Simulation summary

We ran PBEsol on Au$_{2}$InN (P4/mmm) and found that its E$_{form}$ is 0.7 eV/atom.
When Ag$_{4}$NiPdSn$_{2}$ (Pm) ((001) in-plane biaxial strain of -1%) is calculated with PBEsol, the longest Sn bond length in the first coordination shell is 3.085 Å and the relative change in the (001) interplanar spacing is 1.484 %.
When AsClGa$_{2}$ (Pmn2$_{1}$) is calculated with HSE06@PBE, the calculated min. direct gap is 1.663 eV.
When Hf$_{2}$O$_{10}$Ti$_{2}$Zr (R3m) is calculated with PBEsol (remark: doubtful), the effective mass of electrons is 3.13 m0.
When CuFeMgMo (P4mm) (constrained to the MoFeCuIn lattice) is calculated with PBEsol, the mean NN distance is 2.517 Å and the Mg-site bond length averaged over the 14 nearest neighbours is 2.951 Å.
When Ga$_{2}$STe (R$\bar{3}$m) is calculated with PET-MAD-S 1.6 (machine-learned potential), the E$_{form}$ is -0.3 eV/atom.
When a nanosheet of germanium telluride is calculated with GLLB-SC, the directionally averaged hole effective mass (harmonic mean) is 0.238 m0.
When CNTi$_{2}$ (Cm) is calculated with r²SCAN, the density of electronic states g(E) within roughly 0.4 eV on either side of the Fermi level is 0.299 states/eV per atom.
When GaAl2PAs2 (P3m1) is calculated with GW (G0W0 from PBE), the calculated VBM–CBM gap is 1.8 eV.
When lanthanum oxide (P6/mmm) is calculated with PBEsol (remark: without LO-TO splitting), the top zone-centre optical mode is 568 cm⁻¹. Experiment gives La2O3 (P-3m1) a highest zone-centre phonon of 408 cm⁻¹ (single crystal, Raman spectroscopy).
We ran PBEsol on gold (I4/mmm) and found that its volume is 17 Å³/atom. Experiment gives Au (Fm-3m) a volume of 16.88 Å³/atom (293 K, diffraction).
When TiMoN2 (Pmm2) (+2% biaxial strain in the (100) plane) is calculated with PBE (remark: doubtful), the density of electronic states g(E) within roughly 0.2 eV on either side of the Fermi level is 0.098 states/eV per atom.